{"formula": "hexagonal InGaO3", "sg": "No. 194", "case": "aluminum dopant on a gallium site (AlGa), 7.14% Al", "xc": "TM", "calculated width of the largest electronic gap close to EF [eV]": 1.734, "calculated energy of the lowest unoccupied state relative to the highest occupied state [eV]": 1.734, "measured": "undoped InGaO3 (β-Ga2O3 type, C2/m): band gap 3.3 eV (approximate)"}
{"formula": "sulvanite-type Cu3TaTe4", "xc": "M06-SX", "calculated width of the largest electronic gap close to EF [eV]": 1.999, "calculated energy of the lowest unoccupied state relative to the highest occupied state [eV]": 1.999}
{"formula": "rubidium lithium indium chloride RbLi2InCl6", "sg": "No. 148", "xc": "HISS", "calculated width of the largest electronic gap close to EF [eV]": 6.113, "calculated energy of the lowest unoccupied state relative to the highest occupied state [eV]": 6.113}
{"formula": "lanthanum lutetium oxide La3LuO6", "sg": "No. 6", "case": "nitrogen dopant on an oxygen site (NO) (site 1 of 6), 1 in 18", "xc": "DFT-r2SCAN", "remark": "doubtful", "calculated width of the largest electronic gap close to EF [eV]": 2.178}
{"formula": "barium tungsten oxide Ba2WO5", "sg": "No. 62", "case": "cesium dopant on a barium site (CsBa) (site 1 of 2), 1 in 8", "xc": "DFT-HSE06", "calculated width of the largest electronic gap close to EF [eV]": 3.163, "calculated energy of the lowest unoccupied state relative to the highest occupied state [eV]": 0.729, "total magnetization of the cell [μ_B]": 1, "largest on-site spin moment [μ_B]": 0.291, "measured": "undoped Ba2WO5 (Pnma): band gap 3.9 eV (powder, UV-vis diffuse reflectance)"}
{"formula": "Ga4Al2P3Sb3", "sg": "Cm", "xc": "revTPSS", "calculated width of the largest electronic gap close to EF [eV]": 0.617, "calculated energy of the lowest unoccupied state relative to the highest occupied state [eV]": 0.617}
{"formula": "TeAsCl", "case": "neutral As-on-Te antisite in a sheet, 36-atom cell", "xc": "DFT-HSE06", "calculated width of the largest electronic gap close to EF [eV]": 2.143, "calculated energy of the lowest unoccupied state relative to the highest occupied state [eV]": 0.000}
{"formula": "cesium yttrium fluoride Cs3YF6", "sg": "No. 2", "case": "selenium dopant on a fluorine site (SeF) (site 1 of 3), 1 in 18", "xc": "MS-PBEl", "calculated width of the largest electronic gap close to EF [eV]": 3.716, "calculated energy of the lowest unoccupied state relative to the highest occupied state [eV]": 1.120}
{"formula": "ScVO4", "sg": "C2/c", "case": "Bi substituting for V, 1 in 4", "xc": "B1WC", "calculated width of the largest electronic gap close to EF [eV]": 3.428, "calculated energy of the lowest unoccupied state relative to the highest occupied state [eV]": 3.428, "measured": "undoped ScVO4 (I41/amd): optical gap 3.49 eV (77 K, lowest band of the luminescence excitation spectrum)"}
{"formula": "cadmium mercury zinc sulfide Cd3Hg2Zn2S7", "sg": "No. 160", "case": "phosphorus dopant on a sulfur site (PS) (next to 3 Cd and 1 Hg), 3.57% P", "xc": "DFT-HSE06", "remark": "doubtful", "calculated width of the largest electronic gap close to EF [eV]": 1.125}
{"formula": "Ge5Si2", "sg": "No. 74", "xc": "DFT-HSE06", "remark": "doubtful: the k-points may have missed a band edge, or a crossing of bands", "calculated width of the largest electronic gap close to EF [eV]": 1.020, "calculated energy of the lowest unoccupied state relative to the highest occupied state [eV]": 1.020}
{"formula": "BaFeTeO6", "sg": "No. 149", "xc": "r2SCANh", "remark": "doubtful", "calculated width of the largest electronic gap close to EF [eV]": 2.160}
{"formula": "WSTe", "case": "neutral sulfur on the tungsten site (SW) (6-fold site) in a sheet, 36-atom cell", "xc": "DFT-r2SCAN", "calculated width of the largest electronic gap close to EF [eV]": 0.670, "calculated energy of the lowest unoccupied state relative to the highest occupied state [eV]": 0.670}
{"formula": "InGa7TeSe7", "sg": "No. 1", "case": "neutral missing gallium atom (VGa) (site 3 of 7), 32-atom cell", "xc": "GAM", "remark": "doubtful: the moment doesn't fit the electron count, so bands are partly filled on this k-mesh", "calculated width of the largest electronic gap close to EF [eV]": 0.584, "calculated energy of the lowest unoccupied state relative to the highest occupied state [eV]": 0.000}
{"formula": "Hf3TiS8", "sg": "R-3m", "case": "Nb substituting for Hf, 1 in 12", "xc": "DD-r2SCANH", "calculated width of the largest electronic gap close to EF [eV]": 0.576, "total magnetization of the cell [μ_B]": 1, "largest on-site spin moment [μ_B]": 0.349}
{"formula": "magnesium zinc sulfide Mg2ZnS3", "sg": "No. 9", "case": "copper dopant on a zinc site (CuZn), 1 in 6", "xc": "B3LYP", "calculated width of the largest electronic gap close to EF [eV]": 2.554, "calculated energy of the lowest unoccupied state relative to the highest occupied state [eV]": 1.657, "total magnetization of the cell [μ_B]": 1, "largest on-site spin moment [μ_B]": 0.530}
{"formula": "radium strontium cadmium antimonide RaSrCdSb2", "sg": "No. 36", "xc": "DD-r2SCANH+SOC", "calculated width of the largest electronic gap close to EF [eV]": 0.994, "calculated energy of the lowest unoccupied state relative to the highest occupied state [eV]": 0.994}
{"formula": "Rb4AuI2Cl", "sg": "P2/m", "case": "neutral I-on-Cl antisite, 32-atom cell", "xc": "GW (G0W0@PBEsol)", "calculated width of the largest electronic gap close to EF [eV]": 5.386, "calculated energy of the lowest unoccupied state relative to the highest occupied state [eV]": 5.386}
{"formula": "cesium calcium cadmium oxide Cs2CaCd2O4", "sg": "No. 12", "case": "selenium dopant on an oxygen site (SeO) (6-fold site), 1 in 12", "xc": "DFT-r2SCAN", "calculated width of the largest electronic gap close to EF [eV]": 1.738, "calculated energy of the lowest unoccupied state relative to the highest occupied state [eV]": 1.738}
{"formula": "Ga2BP3", "sg": "No. 8", "xc": "GW (G0W0@r2SCAN)", "calculated width of the largest electronic gap close to EF [eV]": 1.490, "calculated energy of the lowest unoccupied state relative to the highest occupied state [eV]": 1.490}
{"formula": "silver cadmium gallium sulfide AgCd2GaS4", "sg": "No. 121", "xc": "DFT-HSE06", "calculated width of the largest electronic gap close to EF [eV]": 2.101, "calculated energy of the lowest unoccupied state relative to the highest occupied state [eV]": 2.101, "measured": "AgCd2GaS4 (orthorhombic, Pmn21): optical gap 2.15 eV (300 K)"}
{"formula": "rhombohedral In2O3", "xc": "HISS", "calculated width of the largest electronic gap close to EF [eV]": 3.735, "calculated energy of the lowest unoccupied state relative to the highest occupied state [eV]": 3.735, "measured": "optical gap 3.7 eV (corundum (α))"}
{"formula": "Sr2ZnO3", "sg": "C2/c", "case": "Al substituting for Zn, 1 in 4", "xc": "AM05", "calculated width of the largest electronic gap close to EF [eV]": 2.280, "calculated energy of the lowest unoccupied state relative to the highest occupied state [eV]": 0.000}
{"formula": "m-ZrO2", "case": "cadmium dopant on a zirconium site (CdZr), 1 in 8", "xc": "DFT-HSE06", "calculated width of the largest electronic gap close to EF [eV]": 3.813, "calculated energy of the lowest unoccupied state relative to the highest occupied state [eV]": 0.788, "total magnetization of the cell [μ_B]": 2, "largest on-site spin moment [μ_B]": 0.617, "measured": "undoped ZrO2 (monoclinic, P21/c): band gap 5.83 eV (direct)"}
{"formula": "GaAl6BN8", "sg": "No. 115", "xc": "DFT (LDA)", "calculated width of the largest electronic gap close to EF [eV]": 3.173, "calculated energy of the lowest unoccupied state relative to the highest occupied state [eV]": 3.173}
{"formula": "Na2CaGeBr6", "sg": "No. 146", "case": "tellurium dopant on a bromine site (TeBr) (site 1 of 2), 1 in 18", "xc": "DFT-PBEsol", "calculated width of the largest electronic gap close to EF [eV]": 2.372, "calculated energy of the lowest unoccupied state relative to the highest occupied state [eV]": 0.421}
{"formula": "In2AlPAs2", "sg": "P3m1", "case": "Si substituting for As (site 3 of 4), 1 in 16", "xc": "TPSSh", "remark": "doubtful", "calculated width of the largest electronic gap close to EF [eV]": 0.626}
{"formula": "strontium tin oxide Sr2SnO4", "sg": "No. 64", "xc": "WC", "calculated width of the largest electronic gap close to EF [eV]": 2.818, "calculated energy of the lowest unoccupied state relative to the highest occupied state [eV]": 2.818, "measured": "optical gap 4.6 eV (roughly, at an unstated temperature, by optical absorption)"}
{"formula": "cadmium palladium platinum oxide CdPdPt2O6", "sg": "No. 65", "case": "aluminum dopant on a cadmium site (AlCd), 1 in 4", "xc": "DFT-HSE06", "calculated width of the largest electronic gap close to EF [eV]": 1.735, "calculated energy of the lowest unoccupied state relative to the highest occupied state [eV]": 0.000}
{"formula": "Rb2BaSn2Se4", "sg": "C2/m", "case": "P substituting for Se (6-fold site), 1 in 12", "xc": "DFT-PBEsol", "calculated width of the largest electronic gap close to EF [eV]": 0.471, "calculated energy of the lowest unoccupied state relative to the highest occupied state [eV]": 0.000}
{"formula": "GeSi2N4", "sg": "No. 11", "case": "antimony dopant on a silicon site (SbSi) (site 1 of 2), 1 in 8", "xc": "DFT-HSE06", "calculated width of the largest electronic gap close to EF [eV]": 2.453, "calculated energy of the lowest unoccupied state relative to the highest occupied state [eV]": 0.000}
{"formula": "hexagonal HgO", "case": "germanium dopant on an oxygen site (GeO), 1 in 12", "xc": "rev-vdW-DF2", "calculated width of the largest electronic gap close to EF [eV]": 0.276, "calculated energy of the lowest unoccupied state relative to the highest occupied state [eV]": 0.276, "measured": "undoped HgO (Pnma): band gap 2.2 eV"}